Calculated properties

Task: estimate the SCAN result for ZrGeSiO6 (P2, #3) (remark: doubtful).
Answer: orientationally averaged effective hole mass (harmonic average) 2.628 m0

Task: estimate the PET-OMat-S (machine-learned potential) result for YSc2N3 (Cmcm, #63) (uniaxial [010] strain of -1.5%) (remark: without LO-TO splitting).
Answer: top zone-centre optical mode 599 cm⁻¹

Q: What does DFT (PBEsol) give for Ir3Co (Cmmm, #65) (biaxial ε∥ = +0.75%, (001) plane)?
A: The calculated band-gap energy is 0.00 eV.

Task: estimate the DFT (PBEsol) result for Fe3PtNi8 (Pmmm, #47) (biaxial ε∥ = -3%, (100) plane).
Answer: distance from nickel to the furthest atom in its first coordination sphere 2.591 Å and strain component in the direction normal to (100) 3.379 %

Task: estimate the PBE+D3(BJ) result for MoReSe4 (P-6m2, #187) (2 GPa).
Answer: lattice parameter a 3.231 Å, cell length c 12.44 Å, density ρ 8.828 g/cc, mean nearest-neighbour distance 2.521 Å, minimum first-shell distance around Se 2.518 Å and distance from selenium to the furthest atom in its first coordination sphere 2.523 Å

Q: What does DFT (PBEsol) give for Fe2SeTe (P-3m1) (remark: doubtful: it includes the strain energy of another functional's geometry)?
A: The ΔHf is 0.01 eV per atom.

Task: estimate the revTPSS result for HfSnGe2O8 (P2/m, #10).
Answer: calculated lowest direct band-gap energy E_dir 1.554 eV

Task: estimate the r²SCAN+SOC result for ZrRu2Nb2N5 (Imm2, #44).
Answer: calculated band-gap energy 0.00 eV

Task: estimate the DFT (PBE) result for perovskite KTaO3 (biaxial ε∥ = -2%, (001) plane).
Answer: strain energy per atom 16.76 meV/atom and avg. in-plane stress (+ = tension) -10.46 GPa

In the lab, LaScO3 (Pnma) shows a band gap of 6.0 eV (onset of optical conductivity).
Task: estimate the DFT (LDA) result for LaScO3 (P3m1, #156).
Answer: calculated lowest direct band-gap energy E_dir 3.831 eV

Task: estimate the PET-OMat-S (machine-learned potential) result for L10 PdFe (P4/mmm).
Answer: c44 96.82 GPa, Hill-averaged Poisson ratio 0.275, polycrystalline P-wave velocity 4.957 km s⁻¹, shear sound speed (polycrystalline) 2.760 km s⁻¹ and Debye temperature derived from elastic moduli 381.7 K

Q: What does PET-OMAD-S (machine-learned potential) give for In3GaP2As2 (Cm, #8) (biaxial ε∥ = +4.5%, (001) plane)?
A: The strain energy per atom is 30.12 meV/atom and the avg. in-plane stress (+ = tension) is 4.007 GPa.